compound  symmetry  case  functional  remark  result  expt.
ordered ScTe0.5S0.5  #194  -  PBEsol  -  lowest optical phonon at the zone centre (negative if imaginary) 84.37 cm⁻¹; resistivity from phonons at 300 K (in the basal plane) 23.73 μΩ cm; resistivity from phonons at 300 K (along c) 46.71 μΩ cm; electron-phonon coupling constant λ 0.123; electrons' mean free path at 300 K 16.88 nm  -
Al4PAs2Sb  P-42m  -  GFN1-xTB (tight binding)  without LO-TO splitting  top optical phonon 391 cm-1  -
TaLaCa2O6  #148  under 20 GPa  r²SCAN  -  lowest optical phonon at the zone centre (negative if imaginary) -43.72 cm⁻¹; mean electronic relative permittivity 4.193; long-wavelength refractive index (mean over directions) 2.048; birefringence (extraordinary less ordinary index) -0.052  -
AlMg2NaTe4  #121  under 1.5 GPa  r²SCAN  doubtful: it relaxed to a cell whose proportions differ from the given one's by over 8%  static permittivity 7  -
MnPt  #221  lattice fixed to that of NiMn  r²SCAN  -  net moment 2.2 μB/atom  -
PtGdLiGe2  #119  -  PBEsol  -  elastic constant C13 82.98 GPa; elastic constant C33 188.2 GPa; elastic constant C44 63.80 GPa; largest spin moment on one atom 7.022 μB; Poisson's ratio (Hill average) 0.280; longitudinal speed of sound in a polycrystal 4.304 km/s  -
MgCd3S4  R3m  -  r2SCAN+D3(BJ)  -  volume 24 Å³/atom  -
FeB  #63  +2.4% (001) biaxial strain  MACE-MPA-0 (machine-learned potential)  -  volume 8 Å³/atom  unstrained FeB (Pnma): volume 8.23 Å³/atom (300 K, diffraction)
ZnCd2Sn2Te5  #160  -  HSE06  -  volume 38 Å³/atom  -
In4N3Sb  P3m1  -  HSEsol+SOC  -  density of states within about 0.2 eV of the Fermi level 0.163 states/eV per atom  -
Rh3Ta  #194  -  r²SCAN  -  density 14.09 g/cm³; mean distance to the nearest neighbour 2.710 Å; lattice constant a 5.497 Å; lattice constant c 4.410 Å; mean distance from the Ta site to its 12 nearest neighbours 2.739 Å  -
Al2AuNb  #123  -  r²SCAN  -  energy of formation -0.3 eV/atom  -